DFT results

compound  space group  system  functional  remark  result  measured
cubic CaF2  -  +0.5% biaxial strain parallel to (111)  AM05  -  conduction-band effective mass 0.56 m_0  -
AlNbHfC  P63mc, hexagonal  -  PET-MAD-S 1.6 (machine-learned potential)  -  ΔE relative to the P-3m1 ordered structure (0% unlike pairs) -21.81 meV per atom  -
LiAg7  Fm-3m  on the lattice of LiPd7  GFN1-xTB (tight binding)  -  Voigt–Reuss–Hill shear modulus 57.50 GPa; VRH-averaged elastic modulus E 160.1 GPa; elastic constant C11 290.8 GPa; elastic constant C12 224.9 GPa; elastic constant C44 83.49 GPa; VRH Poisson's ratio 0.392  -
Si2GeO6  C222, orthorhombic  -  MACE-MPA-0+D3(BJ) (machine-learned potential)  -  E_f -2.57 eV per atom  -
sulvanite NbCu3S4  P-43m, cubic  -  LDA  -  orientationally averaged effective hole mass (harmonic average) 0.724 m_0  -
GeSi4C5  I-4m2, tetragonal  +1.6% biaxial strain parallel to (001)  GFN1-xTB (tight binding)  -  E_strain 6.034 meV per atom; mean biaxial stress (tension positive) 5.196 GPa  -
Al2In3PSb4  R3m, rhombohedral  -  MACE-MPA-0 (machine-learned potential)  -  Voigt–Reuss–Hill shear modulus 20.63 GPa; VRH-averaged elastic modulus E 54.05 GPa; elastic constant C11 79.68 GPa; elastic constant C12 33.04 GPa; elastic constant C13 27.98 GPa; elastic constant C33 89.02 GPa  -
SnCdO2  P4mm  -  LDA  doubtful: the cell is unstable against strain in DFT  elastic constant C11 47.30 GPa; elastic constant C12 79.32 GPa; elastic constant C13 22.51 GPa; elastic constant C33 30.97 GPa; elastic constant C44 -19.42 GPa  -
Zr3HfO8  P-4m2, tetragonal  -  GW (G0W0@PBE)  -  calculated minimum direct energy gap 5.673 eV  -
LaOH  Fddd, orthorhombic  P = 3 GPa  PBE  -  longest H–neighbour distance in the first coordination sphere 2.372 Å; volume change -3.339 %  -
GaLiS2  P21, monoclinic  +3.6% uniaxial deformation along [100]  PBEsol  -  average volume per atom 20.6 Å3/atom  unstrained GaLiS2 (Pna21): volume = 20.01 Å³/atom (diffraction)
PbGe2C  P3m1, trigonal  -  rev-vdW-DF2  -  average volume per atom 19.4 Å3/atom  -
HfWCSi  R3m, rhombohedral  -  PET-OMAD-S (machine-learned potential)  doubtful: it relaxed to a cell whose proportions differ from the given one's by over 8%  average volume per atom 14.0 Å3/atom  -
Zn3CdO4  P3m1, trigonal  -  LDA  -  average volume per atom 12.4 Å3/atom  -
NaPbI3  Pm-3m  -  WC  -  conduction-band effective mass 0.16 m_0  -
Si3GeN4SeO  P1, triclinic  -  r2SCAN  -  conduction-band effective mass 0.71 m_0  -
Cu8NiGdGe2  I41/amd, tetragonal  -  PBE+U  -  E_f -0.16 eV per atom  -
ScYN2  P3m1, trigonal  +3% uniaxial deformation along [0001]  PET-MAD-S 1.6 (machine-learned potential)  -  average volume per atom 13.3 Å3/atom  -
Al2B3N5  Cm, monoclinic  -3% biaxial strain parallel to (001)  PBE  -  E_strain 29.01 meV per atom; mean biaxial stress (tension positive) -17.38 GPa  -
ReMo2S3Se3  -  2D sheet, isotropic in-plane strain of -0.75%  PBEsol  -  calculated band gap Eg 0.00 eV  -
Sn2ZrNbO6  R3m  -  r2SCAN  -  E_f -2.31 eV per atom  -
PbSi2N4  Pm, monoclinic  -  GFN1-xTB (tight binding)  doubtful  orientationally averaged effective hole mass (harmonic average) 2.929 m_0  -
Zr2SrBaO6  P4/mmm, tetragonal  +3% biaxial strain parallel to (001)  r2SCAN  doubtful  orientationally averaged effective hole mass (harmonic average) 1.342 m_0; E_strain 27.06 meV per atom  -
MgZn2-type Os2Sc  -  +1.5% uniaxial deformation along [1-100]  PBE  -  average volume per atom 16.8 Å3/atom  -
spinel In2ZnO4  Fd-3m, cubic  -  PBEsol  -  calculated minimum direct energy gap 1.289 eV  -
Sn2CaBaO6  P4/mmm, tetragonal  -  PBE  doubtful: it includes the strain energy of another functional's geometry  E_f -1.96 eV per atom  -
Ge2Si  I4/mmm, tetragonal  -  GFN1-xTB (tight binding)  doubtful: it relaxed to a cell whose proportions differ from the given one's by over 8%  DOS within ~0.2 eV of EF 0.439 states/eV per atom; average vF 9.155 10⁵ m/s; relative energy vs. the Pmn21 polymorph 503.8 meV per atom  -
Bi2LiKO6  R32, rhombohedral  -3% strain along the [1-100] axis, no transverse cell relaxation  PBEsol  -  E_strain -7.705 meV per atom; uniaxial tensile stress (negative in compression) -4.356 GPa  -
ScCu2GaO4  P-3m1  at 12 GPa  PBEsol  -  conduction-band effective mass 0.49 m_0  -
ZrHfO4  P21, monoclinic  -  PBEsol  -  minimum Zr–neighbor distance d_min 2.051 Å  -
PbSnSi4Ge6  Pm, monoclinic  -4.5% biaxial strain parallel to (010)  PBE  -  average volume per atom 23.3 Å3/atom  -
fluorite HfO2  -  -  GW (G0W0@PBE)  -  calculated band gap Eg 5.09 eV  HfO2 (phase not stated): band gap = 6.0 eV